Simulation summary

compound & space group & case & experiment & functional & remark & result \\
\hline
AcPaO4 (actinium protactinium oxide) & P4/mmm & - & - & DFT (r2SCAN) & - & energy of formation -3.88 eV per atom \\
NiSi3P4 & I-42m & - & - & hybrid DFT (HSE06) & - & computed band gap 0.91 eV \\
Li3MgNi4O8 (lithium magnesium nickel oxide) & C2/m & - & - & DFT (r2SCAN) & - & volume 8.6 Å³ per atom \\
Ba2Ca(BO3)2 & C2/m & - & - & AFQMC on cohesion (with the RPA's size correction) & - & cohesive energy by AFQMC 6.26 eV per atom; share of the cohesive energy that comes from correlation 29 % \\
RbLaEuF6 & P-6 & - & - & DFT (r2SCAN) & the magnetic order is undecided & net moment 0.78 μB per atom \\
K2Pb2S3 & C2/c & - & - & hybrid DFT (HSE06) & - & computed least direct gap 2.47 eV \\
BaSnS2 (barium tin sulfide) & P2_1/c & - & - & PBEsol, quasi-harmonic to first order & - & mean linear thermal expansion at 300 K by PBEsol 15.8 10⁻⁶/K; mean linear thermal expansion from 300 to 1000 K by PBEsol 16.4 10⁻⁶/K; mean Grüneisen parameter at 300 K by PBEsol 0.71; thermal pressure coefficient at 300 K by PBEsol 0.96 MPa/K \\
SrCu2SnSe4 & Ama2 & - & - & DFT (r2SCAN) & - & volume 25.1 Å³ per atom \\
NaScZrS4 (sodium scandium zirconium sulfide) & P2_1/m & element: S & - & DFT (r2SCAN) & - & field gradient Vzz at S -1.22 10²¹ V/m²; asymmetry η of the gradient at S 0.80; quadrupole coupling of ³³S 2.04 MHz; quadrupole resonance frequency of ³³S 1.12 MHz \\
Fe3Si2O6(OH)3 & P31m & - & - & DFT (r2SCAN) & - & density 3.44 g/cm³; energy above competing phases 47 meV/atom; cohesive energy 5.17 eV/atom; states at Fermi level 0.36 per eV per atom \\
MnTlAs & P4/nmm & - & - & r2SCAN+rVV10 & - & net moment 0.00 μB per atom \\
CaNi2As2 (calcium nickel arsenide) & I4/mmm & - & band gap = 0 eV (a metal, no gap) & DFT (r2SCAN) & - & computed band gap 0.00 eV \\
BaLa3Fe4O12 (barium lanthanum iron oxide) & R32 & - & - & r2SCAN+U & - & largest atomic moment 3.90 μB; magnetisation 0.00 T; size of the spin polarisation at Fermi level 0.0 %; lead of parallel spins over the best other order -110 meV per magnetic atom \\
RbCrF6 & R-3 & - & - & r2SCAN+U fit to orders, mean field & - & mean-field Curie temperature by the fit to orders 1 K \\
KMnSb (potassium manganese antimonide) & P4/nmm & - & - & r2SCAN+rVV10 & - & net moment 0.00 μB per atom \\
La-Co-Pt-Al compound LaCoPtAl5 & Imm2 & - & - & DFT (r2SCAN) & - & density 6.13 g/cm³; energy above competing phases 30 meV/atom; cohesive energy 4.76 eV/atom; states at Fermi level 0.36 per eV per atom \\
RbAgO2 (rubidium silver oxide) & Cmcm & - & - & DFT (PBE) & - & computed band gap 1.10 eV \\
PbAs2O6 & P-31m & - & - & DFT (r2SCAN) & - & computed least direct gap 3.39 eV \\
Lu2Mn3Se6 (lutetium manganese selenide) & C222 & - & - & r2SCAN+rVV10 & - & volume 24.8 Å³ per atom \\
BiBr (bismuth(I) bromide) & C2/m & - & - & hybrid DFT (HSE06) & - & computed least direct gap 1.23 eV \\
CuNbO3 (copper niobium oxide) & C2/m & compare: unasked & volume = 13.54 Å³/atom (diffraction) & DFT (PBEsol) & - & volume in PBEsol 13.82 Å³ per atom; formation energy in PBEsol -1.981 eV per atom \\
spinel Y2MgS4 & - & - & - & DFT (r2SCAN) & - & net moment 0.00 μB per atom \\
Ba-Mg-Ag compound BaMg2Ag2 & P4/nmm & - & - & DFT (PBE) & - & volume 27.3 Å³ per atom \\
CaSnN2 (calcium tin nitride) & R-3m & - & - & DFT (PBE) & - & volume 13.4 Å³ per atom \\